Pb$_{3}$MgSe$_{4}$ [R$\bar{3}$m]; GFN1-xTB (tight binding) (remark: without LO-TO splitting); highest phonon wavenumber at q = 0 (without LO–TO splitting) 210 cm-1
NaCl-type RbBr, at 2 GPa; r²SCAN; conduction-band effective mass 0.37 m_e
Cd$_{3}$AlGaSnO$_{8}$ [Cm]; SCAN (remark: doubtful); reciprocal of the direction-averaged inverse hole effective mass 2.524 m_e
ordered Sn$_{0.125}$Si$_{0.875}$C [P3m1], +3% uniaxial strain along [11-20], other dimensions held; PBE; ⟨d$_{NN}$⟩ 1.911 Å; shortest Sn–neighbor distance in the first coordination shell 2.068 Å; longest Sn bond length in the first coordination shell 2.223 Å
SbVN$_{2}$Cl$_{2}$, two-dimensional structure, +0.8% biaxial strain in its plane; PBE; computed energy gap 0.00 eV
K$_{2}$SnCl$_{6}$ [P2$_{1}$/c]; RPBE (remark: doubtful: it includes the strain energy of another functional's geometry); energy per atom referenced to the Fm$\bar{3}$m structure -12.94 meV/atom
LaIr$_{3}$ [R$\bar{3}$m], +0.8% biaxial strain in the (0001) plane; PBEsol; out-of-plane strain ε$_{⊥}$ for the (0001) orientation -0.585 %
Al$_{5}$InN$_{6}$ [P$\bar{3}$m1], +3.6% shear strain between [1-100] and [0001]; PBE; computed E$_{g}$^dir 3.473 eV
MoWO5 [I4mm]; PBEsol; density of states within about 0.2 eV of the Fermi energy 0.398 states/eV per atom
ordered Cd$_{0.8}$Hg$_{0.2}$S [P6$_{3}$mc]; r²SCAN (remark: doubtful: it includes the strain energy of another functional's geometry); total energy with respect to the P3m1 configuration with 20% unlike-atom pairs 0.071 meV/atom
HfWO$_{5}$ [Pmn2$_{1}$], +0.5% biaxial strain in the (010) plane; LDA; ΔE vs. the undeformed cell 0.810 meV/atom; half-trace of the in-plane stress tensor (compression negative) 2.165 GPa
Li$_{3}$PS$_{4}$ [I$\bar{4}$2m], +1% uniaxial strain along [110]; PBEsol; average lateral strain -0.393 %
gamma′-Ni$_{3}$Al; LDA; density of states within about 0.2 eV of the Fermi energy 1.034 states/eV per atom; Fermi-surface average of v$_{F}$ 2.275 10⁵ m/s; degree of spin polarisation around E$_{F}$ -21.16 %; maximum local spin moment 0.182 μ_B [experimental value: ordered moment 0.075 μB (cubic Cu3Au type (L1_2), for Ni, magnetisation)]
ordered Cd$_{0.875}$Zn$_{0.125}$S [P3m1], +1.6% biaxial strain in the (11-20) plane; LDA; volume per atom 24.0 Å³ per atom
W$_{4}$GaAlC$_{2}$ [P$\bar{6}$m2], on the lattice of Cr4GaAlC2; PBE; computed energy gap 0.00 eV
CaSrHf$_{2}$O$_{6}$ [P4/mmm]; PBEsol; conduction-band effective mass 0.48 m_e
Ga4P2AsSb [Cm]; LDA; E$_{f}$ -0.28 eV per atom
Pb$_{2}$Zr$_{2}$Ni$_{3}$O$_{8}$ [I4/mmm]; MACE-MPA-0 (machine-learned potential) (remark: doubtful: it relaxed to a cell whose proportions differ from the given one's by over 8%); lowest Γ-point phonon frequency excluding acoustic modes (imaginary reported as negative) -162.2 cm-1
AlB$_{5}$N$_{6}$ [P$\bar{6}$2m], -1.5% uniaxial strain along [1-100]; rev-vdW-DF2; volume per atom 9.5 Å³ per atom
Zn$_{2}$In$_{3}$AlO$_{8}$ [R$\bar{3}$m]; PBE; computed E$_{g}$^dir 1.749 eV
ordered Mg$_{0.75}$Cd$_{0.25}$O [Pm$\bar{3}$m], -2% biaxial strain in the (001) plane; PBEsol; lowest Γ-point phonon frequency excluding acoustic modes (imaginary reported as negative) 106.3 cm-1; ⟨ε$_{∞}$⟩ 3.900; polarization-averaged long-wavelength refractive index 1.975; birefringence (n$_{e}$ − n$_{o}$) 0.015
WMoO6, sheet; PBE; computed E$_{g}$^dir 2.092 eV
Re$_{2}$FeCu [Pmm2]; vdW-DF-cx; density of states within about 0.2 eV of the Fermi energy 0.776 states/eV per atom; Fermi-surface average of v$_{F}$ 3.649 10⁵ m/s; degree of spin polarisation around E$_{F}$ -5.97 %; maximum local spin moment 1.644 μ_B
A-type La$_{2}$O$_{3}$, -1.5% biaxial strain in the (0001) plane; PBEsol (remark: doubtful); reciprocal of the direction-averaged inverse hole effective mass 1.319 m_e
ordered Hf$_{0.5}$Ti$_{0.5}$O$_{2}$ [P$\bar{4}$m2]; HSE06; computed E$_{g}$^dir 4.003 eV
Ga$_{3}$As$_{2}$Sb [I$\bar{4}$m2], on the lattice of Al3As2Sb; PET-OMAD-S (machine-learned potential); elastic stiffness constant C$_{44}$ 43.66 GPa; Poisson's ratio (Hill) 0.243; speed of sound (longitudinal, polycrystalline) 4.301 km s⁻¹; transverse sound velocity v$_{t}$ of the polycrystalline aggregate 2.505 km s⁻¹; elastic-constant Debye temperature T$_{D}$ 283.5 K
AgFeHf2F11 [C2/m]; PBE+U; computed lowest unoccupied minus highest occupied band energy on the Brillouin-zone sampling grid (can exceed the band gap, 0 if smaller than 0.1 eV) 3.38 eV
CeMg2Si2-type BaPd$_{2}$As$_{2}$; vdW-DF-C09; volume per atom 21.3 Å³ per atom
FeCoNi [Imm2], -1% uniaxial strain along [100]; PBEsol; lattice parameter a 2.418 Å; b lattice parameter 3.538 Å; unit cell dimension c 7.446 Å; calculated density 9.046 g/cm^3; ⟨d$_{NN}$⟩ 2.418 Å; shortest Co–neighbor distance in the first coordination shell 2.418 Å
CdZn$_{2}$S$_{2}$Se [P3m1]; PET-OMat-S+D3(BJ) (machine-learned potential); E$_{f}$ -0.73 eV per atom
K3Cl2I [P-6m2], at 4 GPa; LDA (remark: without LO-TO splitting); highest phonon wavenumber at q = 0 (without LO–TO splitting) 237 cm-1
PdAu$_{6}$CuIn$_{2}$ [P3m1]; MACE-MPA-0 (machine-learned potential); E$_{f}$ -0.05 eV per atom